First-principles data

| compound | space group | system | observed | functional | remark | result |
|---|---|---|---|---|---|---|
| Mg₂Cd₄S₃Se₃ | P3m1, no. 156 | - | - | DFT-r2SCAN | - | harmonic mean of the directional hole effective masses 0.469 m_e |
| Li2VNbO6 | R3 | - | - | PBE+U | - | harmonic mean of the directional hole effective masses 2.345 m_e |
| CuCrS2 | R-3m | - | CuCrS2 (R3m): ordered moment = 2.37 μB (for Cr, by neutron diffraction) | TPSS | - | harmonic mean of the directional hole effective masses 0.514 m_e; largest local magnetic moment (spin contribution) 2.861 μB |
| SnGeC₁₄ | P-4m2, no. 115 | - | - | DFT (LDA) | - | harmonic mean of the directional hole effective masses 0.366 m_e |
| Li₈SiGeO₈ | Amm2, no. 38 | under uniaxial strain of -0.8% in the [010] direction | - | DFT-PBEsol | doubtful | harmonic mean of the directional hole effective masses 3.157 m_e |
| GeSiO4 | Cmmm | - | - | DFT-PBE | - | harmonic mean of the directional hole effective masses 1.319 m_e |
| Al₂PAs | R3m, no. 160 | - | - | DFT-PBE | - | harmonic mean of the directional hole effective masses 0.278 m_e; modulus of rigidity (Hill average) 43.34 GPa; modulus of elasticity (Hill average) 108.9 GPa; elastic tensor component C11 140.4 GPa; elastic tensor component C12 46.06 GPa |
| LuScSi₂O₇ | C2, no. 5 | (010) biaxial strain, ε = +1.6% | - | DFT-PBEsol | doubtful | harmonic mean of the directional hole effective masses 2.117 m_e |
| Al₃AsSb₂ | Imm2, no. 44 | - | - | DFT (LDA) | - | harmonic mean of the directional hole effective masses 0.181 m_e |
| Zn₆STe₅ | P-4m2, no. 115 | - | - | DFT-r2SCAN | - | harmonic mean of the directional hole effective masses 0.256 m_e |
| rhombohedral Al4C3 | R-3m | +3% biaxial strain in the (0001) plane | - | DFT-PBEsol | - | harmonic mean of the directional hole effective masses 0.695 m_e; strain energy 25.74 meV per atom; avg. in-plane stress (+ = tension) 11.28 GPa |
| Zn₂SnGeO₆ | R3, no. 146 | under biaxial strain of +2.25% in the (0001) plane, other dimensions fixed | - | DFT-PBE | - | harmonic mean of the directional hole effective masses 2.862 m_e; strain energy 12.80 meV per atom; avg. in-plane stress (+ = tension) 8.083 GPa |
| BaSrHf₂O₆ | Amm2, no. 38 | under biaxial strain of +2% in the (001) plane, other dimensions fixed | - | mBJ | doubtful | harmonic mean of the directional hole effective masses 1.500 m_e |
| monoclinic hafnium oxide | - | - | - | GLLB-SC | doubtful | harmonic mean of the directional hole effective masses 3.732 m_e |
| SnSiO4 | C2 | +1.2% biaxial strain in the (010) plane | - | DFT-PBEsol | - | harmonic mean of the directional hole effective masses 1.898 m_e |
| CdZnW₂O₈ | P2, no. 3 | under uniaxial strain of +1.2% in the [100] direction | - | DFT-PBE | doubtful | harmonic mean of the directional hole effective masses 2.518 m_e |
| Sc₂AsPO₈ | I-4m2, no. 119 | (001) biaxial strain, ε = +1.5% | - | mBJ | - | harmonic mean of the directional hole effective masses 4.308 m_e |
| Y₂InGaO₆ | P-6m2, no. 187 | - | - | DFT (LDA) | - | harmonic mean of the directional hole effective masses 1.176 m_e |
| cubic perovskite barium titanate | - | [110]–[001] shear strain: +3.6% | - | DFT-PBE | doubtful | harmonic mean of the directional hole effective masses 1.261 m_e |
| Ba₂ZrTiO₆ | Amm2, no. 38 | - | - | DFT-PBE | doubtful | harmonic mean of the directional hole effective masses 1.465 m_e |
| Na2CO3 | C2/m | - | - | mBJ | doubtful | harmonic mean of the directional hole effective masses 4.445 m_e |
| Ba₂SrTi₃O₉ | P4/mmm, no. 123 | under uniaxial strain of -3% in the [100] direction | - | DFT-PBEsol | doubtful | harmonic mean of the directional hole effective masses 1.173 m_e |
| Sr2ZrTiO6 | Fm-3m | +2% biaxial strain in the (111) plane, other dimensions held | - | DFT-r2SCAN | - | harmonic mean of the directional hole effective masses 1.280 m_e; strain energy 12.32 meV per atom; avg. in-plane stress (+ = tension) 7.604 GPa |
| rock-salt KCl | Fm-3m | - | - | PBE+SOC | - | harmonic mean of the directional hole effective masses 1.702 m_e |
| BHfN₂Cl | I-4m2, no. 119 | - | - | vdW-DF-cx | - | harmonic mean of the directional hole effective masses 0.952 m_e |
| GeSi₅N₈ | R-3m, no. 166 | - | - | DFT-PBEsol | doubtful | harmonic mean of the directional hole effective masses 0.975 m_e |
| Si₂GeO₆ | C222, no. 21 | (001) biaxial strain, ε = +1.5% | - | vdW-DF2 | doubtful | harmonic mean of the directional hole effective masses 2.801 m_e |
| YSc2InN4 | I4/mmm | +6.75% shear strain between [110] and [001] | - | r²SCAN+rVV10 | - | harmonic mean of the directional hole effective masses 0.410 m_e; strain energy 24.34 meV per atom; σ_shear 9.167 GPa |
| Na3LiI4 | P-43m | - | - | DFT-PBE | doubtful | harmonic mean of the directional hole effective masses 1.374 m_e |
| SrSnO₂ | P4mm, no. 99 | - | - | r²SCAN+rVV10 | doubtful | harmonic mean of the directional hole effective masses 0.571 m_e |
| Ta2O5 | Pmmn | -1% biaxial strain in the (010) plane | - | DFT-PBEsol | - | harmonic mean of the directional hole effective masses 2.096 m_e |
| tungsten difluoride dioxide (WO₂F₂) | Pmc2₁, no. 26 | (100) biaxial strain, ε = -1% | - | rev-vdW-DF2 | doubtful | harmonic mean of the directional hole effective masses 1.710 m_e |